Formula & Space group & System & Method & Remark & Result & lab value \\
\hline
intermetallic PdIn & P3m1, no. 156 & - & PBE & doubtful & average DOS within approximately ±0.2 eV of the Fermi level 0.456 states/eV per atom; mean magnitude of the group velocity on the Fermi surface 5.856 10⁵ m/s & - \\
intermetallic PdZnAl & F-43m, no. 216 & - & PBEsol & - & single-crystal elastic constant C44 14.05 GPa; ν_H 0.444; polycrystalline longitudinal elastic wave velocity v_l 4.453 km/s; transverse acoustic velocity v_T in polycrystalline form 1.410 km/s; Debye temperature from elastic constants 186.6 K & - \\
D023 hafnium trialuminide & - & - & r2SCAN & - & lattice parameter a 3.973 Å; c lattice constant 17.05 Å; mass density 6.401 g/cm3; mean nearest-neighbour distance 2.810 Å; shortest Hf–neighbor distance in the first coordination shell 2.811 Å; longest center-to-vertex distance in the Hf coordination polyhedron 2.983 Å & a = 3.988, c = 17.14 Å (powder X-ray diffraction), density = 6.31 g/cm³ (X-ray) \\
intermetallic Mg₆AlSn & P-6m2, no. 187 & +0.75% (11-20) biaxial strain & LDA & - & average DOS within approximately ±0.2 eV of the Fermi level 0.358 states/eV per atom & - \\
silver copper tantalum oxide (AgCuTa₂O₆) & R32, no. 155 & under uniaxial strain of -1% in the [0001] direction & PBEsol & - & average strain perpendicular to the loading direction 0.349 % & - \\
Sn₂GeC & I2₁2₁2₁, no. 24 & - & PET-OMAD-S (machine-learned potential) & - & V/N 20.9 Å^3/atom & - \\
Zn2STe & R3m & +1.6% biaxial strain in the (0001) plane & PET-OMAD-S (machine-learned potential) & - & energy relative to the unstrained structure 4.255 meV per atom; mean in-plane stress (negative in compression) 1.822 GPa & - \\
intermetallic CoCuAl₃ & P3m1, no. 156 & (11-20)-plane biaxial strain: +2%, cell clamped out of plane & PBEsol & - & average DOS within approximately ±0.2 eV of the Fermi level 0.285 states/eV per atom; mean in-plane stress (negative in compression) 5.934 GPa & - \\
SnSi₅C₆ & C2, no. 5 & under an applied pressure of 15 GPa & LDA & - & hole effective mass m_h* harmonically averaged over directions 0.565 m_0 & - \\
tungsten molybdenum oxide (WMoO₆) & P4cc, no. 103 & (001)-plane biaxial strain: -2.25%, cell clamped out of plane & PBE0@PBE & - & calculated energy gap 3.24 eV & - \\
magnesium orthogermanate & P-3m1, no. 164 & -1% (0001) biaxial strain & PBE & - & electron effective mass m* 0.38 m_0 & - \\
alpha-elemental tin & Fd-3m, no. 227 & under an applied pressure of 3 GPa & PBE & - & average DOS within approximately ±0.2 eV of the Fermi level 0.055 states/eV per atom; polycrystalline shear modulus in the Voigt-Reuss-Hill approximation 20.52 GPa; Hill-averaged Young's modulus 54.15 GPa; single-crystal elastic constant C11 69.29 GPa; single-crystal elastic constant C12 40.43 GPa; single-crystal elastic constant C44 25.97 GPa & Sn (Fd-3m) at ambient pressure: C11 = 69 GPa (semiconducting form), C44 = 36.2 GPa (inelastic neutron scattering); Sn (diamond, Fd-3m) at ambient pressure: C12 = 29 GPa; Sn (tetragonal, I41/amd) at ambient pressure: shear modulus = 20.4 GPa (polycrystal); Sn (β, I41/amd) at ambient pressure: Young's modulus = 50 GPa (298 K) \\
zirconium tantalum silicide (ZrTa₂Si₆) & C222, no. 21 & -0.8% (010) biaxial strain & r2SCAN & - & longest center-to-vertex distance in the Zr coordination polyhedron 2.888 Å; out-of-plane strain normal to (010) 0.272 % & - \\
copper scandium aluminum oxide (Cu₂ScAlO₄) & C2/m, no. 12 & - & PBEsol & - & formation enthalpy -2.23 eV atom⁻¹ & - \\
GeSiO₄ & Cmmm, no. 65 & under uniaxial strain of +3% in the [010] direction & rigid-ion Morse (force field) & without LO-TO splitting & highest-frequency Γ mode without LO–TO splitting 980 1/cm & - \\
Zn2SnGeO6 & C2/m & -1% uniaxial strain along [001] & rigid-ion Morse (force field) & - & energy relative to the unstrained structure 0.957 meV per atom; stress along the uniaxial loading direction (positive for tension) -2.689 GPa & - \\
Cd4Zn2SSe5 & P3m1 & -0.5% biaxial strain in the (0001) plane & PBEsol & - & hole effective mass m_h* harmonically averaged over directions 0.225 m_0; energy relative to the unstrained structure 0.472 meV per atom; mean in-plane stress (negative in compression) -0.462 GPa & - \\
MoGeSi & P4/mmm, no. 123 & - & WC & - & average DOS within approximately ±0.2 eV of the Fermi level 0.149 states/eV per atom & - \\
D03 Fe₃Ge & - & - & PBE & - & mass density 8.528 g/cm3; mean nearest-neighbour distance 2.476 Å; lattice parameter a 5.719 Å; average distance from the Ge site to its 8 nearest neighbors 2.476 Å & Fe3Ge (Fm-3m): a = 5.77 Å (nanostructure, HAADF-STEM) \\
GaB₅As₆ & Pmm2, no. 25 & under uniaxial strain of -2% in the [001] direction & r2SCAN & - & lattice parameter a 3.486 Å; cell parameter along the b axis 10.56 Å; c lattice constant 4.844 Å; mass density 5.338 g/cm3; mean nearest-neighbour distance 2.097 Å; shortest As–neighbor distance in the first coordination shell 2.049 Å & - \\
diindium trisulfide & R-3m, no. 166 & - & LDA & doubtful: the gap is so narrow that the bands may be crossed or inverted & calculated energy gap 0.12 eV & In2S3 (β, I41/amd): band gap = 2.1 eV (indirect) \\
Ga2TeSe & P-6m2 & - & HSE06 & - & calculated lowest direct band-gap energy E_dir 0.737 eV & GaTe0.5Se0.5 (alloy, monoclinic, C2/m): band gap = 1.8 eV (nanostructure, photoluminescence) \\
AuSbS₂ & P4mm, no. 99 & under uniaxial strain of +2.4% in the [110] direction & PBE+D3(BJ) & - & minimum optical phonon frequency ω_min at the Γ point (imaginary modes negative) 57.14 1/cm & - \\
stannite Cu₂HgGeS₄ & - & - & r2SCAN & doubtful: it includes the strain energy of another functional's geometry & formation enthalpy -0.38 eV atom⁻¹ & - \\